## ordered CdAs1.5P0.5 (space group C2, No. 5)
PBEsol results
bulk modulus K: 47 GPa

## BiTaO4 (space group I41/amd), (110) surface, 7.9 Å film
PBEsol results
avg. NN distance rNN: 1.933 Å
slab thickness between the outermost nuclei: 7.225 Å
minimum distance between any two atoms: 1.843 Å

## intermetallic La3Mg (space group Pm-3m, No. 221)
PBE results
remark: doubtful
Fermi velocity averaged over the Fermi surface: 3.278 10⁵ m/s

## intermetallic Ru2CoNi (space group Pmmm, No. 47), Fe on the Ru site (FeRu), with 25% iron
RPBE results
N(E) within ~0.4 eV of EF: 1.305 states/eV per atom
near-EF spin polarization: -2.90 %
total magnetic moment per cell: 4.812 Bohr magnetons
maximum site-projected spin moment: 2.420 Bohr magnetons

## manganese sulfide (space group R-3m, No. 166), neutral S vacancy (VS), supercell of 28 atoms, under manganese-rich conditions
PBE results
remark: doubtful: it includes the strain energy of another functional's geometry
formation energy E_f: 1.48 eV

## ordered GaTe0.5Se0.5 (space group P3m1, No. 156)
optB88-vdW results
calculated bandgap: 0.27 eV
experimental value: GaTe0.5Se0.5 (alloy, monoclinic, C2/m): band gap = 1.8 eV (nanostructure, photoluminescence)

## intermetallic Ti2Ag(001) surface (space group I4/mmm, No. 139), 12.1 Å thick film
WC results
N(E) within ~0.2 eV of EF: 1.628 states/eV per atom

## C2SiTa (space group P3m1, No. 156), at a (0001) biaxial strain of +4.5%, indices referred to the ordered structure's axes
MS2 results
N(E) within ~0.4 eV of EF: 0.403 states/eV per atom

## intermetallic Na2CdPb(110) surface (space group F-43m, No. 216), 8.0 Å thick film
WC results
N(E) within ~0.2 eV of EF: 0.414 states/eV per atom

## KInBr2 (space group P-3m1)
PBE results
lattice parameter a: 4.641 Å
length of lattice vector c: 8.098 Å

## lead tin sulfide Pb2SnS3 (space group P21/m, No. 11)
r2SCAN results
ΔHf: -0.60 eV per atom

## ordered Sc0.75In0.25N(010) surface (space group C2/m, No. 12), 6.4 Å thick film
PBEsol results
calculated direct band gap: 1.027 eV

## silver carbonate(001) surface (space group P21/m, No. 11), 15.0 Å thick film
LAK results
calculated direct band gap: 1.288 eV

## ordered Hf0.5Ti0.5Si2 (space group F222, No. 22), neutral Hf vacancy (VHf), 36-atom supercell, elemental reference states
r2SCAN results
remark: doubtful: it includes the strain energy of another functional's geometry
formation energy E_f: 4.07 eV

## CNNb2 (space group P-3m1, No. 164), +2% biaxial strain in the (0001) plane
PBEsol results
lattice parameter a: 3.073 Å
length of lattice vector c: 5.365 Å

## Sn3SiGe2O12 (space group P2)
r2SCAN+D3(BJ) results
calculated bandgap: 2.94 eV